CrWO<sub>6</sub> (P4/mmm) / PET-OMat-S (machine-learned potential) (remark: without LO-TO splitting) / highest zone-center phonon 692 cm-1
ZrSnO<sub>3</sub> (R3m), +1% biaxial strain in the (0001) plane / PBEsol (remark: without LO-TO splitting) / highest zone-center phonon 564 cm-1
antiperovskite InLa<sub>3</sub>N, -3% biaxial strain in the (001) plane / optB88-vdW (remark: doubtful: the pseudopotential, basis or grid may have caused an error; without LO-TO splitting) / highest zone-center phonon 356 cm-1
potassium hexabromoplatinate (Fm-3m), at 2 GPa / MACE-MPA-0 (machine-learned potential) (remark: without LO-TO splitting) / highest zone-center phonon 228 cm-1 [experiment: K2PtBr6 (cubic, Fm-3m) at ambient pressure: highest zone-centre phonon 251 cm⁻¹ (powder, infrared and INS)]
Tl<sub>2</sub>SiBrI<sub>5</sub> (I4mm) / PBEsol (remark: without LO-TO splitting) / highest zone-center phonon 325 cm-1
niobium phosphide (P-6m2), -2.25% biaxial strain in the (10-10) plane, other dimensions held / optB88-vdW (remark: without LO-TO splitting) / highest zone-center phonon 388 cm-1 [experiment: unstrained NbP (non-centrosymmetric body-centred tetragonal (NbAs type), I41md): highest zone-centre phonon 389.2 cm⁻¹ (single crystal, 300 K, polarized micro-Raman)]
Y5GaN6 (P-6m2) / PBEsol (remark: without LO-TO splitting) / highest zone-center phonon 724 cm-1
tetragonal perovskite PTO / PBEsol (remark: without LO-TO splitting) / highest zone-center phonon 654 cm-1 [experiment: highest zone-centre phonon 626.8 cm⁻¹ (tetragonal perovskite, ceramic, 300 K, unpolarised Raman)]
HgCd<sub>2</sub>STe<sub>2</sub> (P3m1) / PBE (remark: without LO-TO splitting) / highest zone-center phonon 231 cm-1
GeS2, sheet, +0.8% biaxial strain in its plane / SevenNet-l3i5 (machine-learned potential) (remark: without LO-TO splitting) / highest zone-center phonon 407 cm-1
GaCd<sub>2</sub>CuSe<sub>4</sub> (Cm) / MACE-MPA-0 (machine-learned potential) (remark: without LO-TO splitting) / highest zone-center phonon 212 cm-1
TaGe2 (P6222) / PBEsol (remark: without LO-TO splitting) / highest zone-center phonon 252 cm-1
B2 RuAl (Pm-3m), +2.4% uniaxial strain along [001], other dimensions held / PBE (remark: without LO-TO splitting) / highest zone-center phonon 297 cm-1
InScC<sub>3</sub>N<sub>6</sub> (R3c) / PBEsol (remark: without LO-TO splitting) / highest zone-center phonon 2230 cm-1
In2Ga5As7 (R3m) / PET-OMAD-S (machine-learned potential) (remark: without LO-TO splitting) / highest zone-center phonon 262 cm-1
hexagonal tantalum diboride / r2SCAN (remark: without LO-TO splitting) / highest zone-center phonon 812 cm-1
AlInO<sub>3</sub> (I4/mcm), on the lattice of YAlO3 / SevenNet-0 (machine-learned potential) (remark: without LO-TO splitting) / highest zone-center phonon 712 cm-1
wurtzite InP (P63mc), +2% biaxial strain in the (0001) plane / rSCAN (remark: without LO-TO splitting) / highest zone-center phonon 325 cm-1 [experiment: unstrained InP (zinc blende, F-43m): highest zone-centre phonon 305 cm⁻¹ (single crystal, 300 K, Raman scattering)]
VSrO<sub>2</sub>Se (P4/mmm) / PET-OMat-S (machine-learned potential) (remark: without LO-TO splitting) / highest zone-center phonon 377 cm-1
ordered Ga<sub>0.5</sub>Al<sub>0.5</sub>Sb (P-4m2) / PBE (remark: without LO-TO splitting) / highest zone-center phonon 315 cm-1
Pt2Ti2GeSi3 (Pm) / PET-OMat-S (machine-learned potential) (remark: without LO-TO splitting) / highest zone-center phonon 386 cm-1
Nb<sub>2</sub>SrCaO<sub>6</sub> (P4/mmm) / SevenNet-0 (machine-learned potential) (remark: without LO-TO splitting) / highest zone-center phonon 659 cm-1
α-magnesium dichloride, +1.2% biaxial strain in the (0001) plane / PBE+D2 (remark: without LO-TO splitting) / highest zone-center phonon 330 cm-1
Al3P2Sb (P3m1) / PET-OMat-S (machine-learned potential) (remark: without LO-TO splitting) / highest zone-center phonon 417 cm-1
IrRu (P4/mmm), +2.25% biaxial strain in the (001) plane / PBEsol (remark: without LO-TO splitting) / highest zone-center phonon 168 cm-1
WFe2Al (Fm-3m) / PBE (remark: not the ground state; without LO-TO splitting) / highest zone-center phonon 340 cm-1
TiSSe, two-dimensional crystal, +1% biaxial strain in its plane / PET-OMat-S (machine-learned potential) (remark: without LO-TO splitting) / highest zone-center phonon 350 cm-1
TaRuCoAl (P4mm), +1.5% biaxial strain in the (001) plane / PBE (remark: without LO-TO splitting) / highest zone-center phonon 367 cm-1
Mo<sub>2</sub>K<sub>3</sub>O<sub>7</sub>Cl (P6<sub>3</sub>/mmc) / PET-OMat-S (machine-learned potential) (remark: without LO-TO splitting) / highest zone-center phonon 913 cm-1
ordered GaSe<sub>0.5</sub>S<sub>0.5</sub> (P-3m1) / PET-OMAD-S+D3(BJ) (machine-learned potential) (remark: without LO-TO splitting) / highest zone-center phonon 342 cm-1 [experiment: GaSe0.5S0.5 (alloy, layered hexagonal, P63/mmc): highest zone-centre phonon 340 cm⁻¹ (Raman spectroscopy)]
cubic calcium fluoride, +4.5% shear strain between [001] and [110] / revPBE (remark: without LO-TO splitting) / highest zone-center phonon 296 cm-1 [experiment: unstrained CaF2 (fluorite, Fm-3m): highest zone-centre phonon 320 cm⁻¹ (Raman spectroscopy)]
TiW (Cmmm), +1.2% uniaxial strain along [001] / EAM (force field) (remark: without LO-TO splitting) / highest zone-center phonon 274 cm-1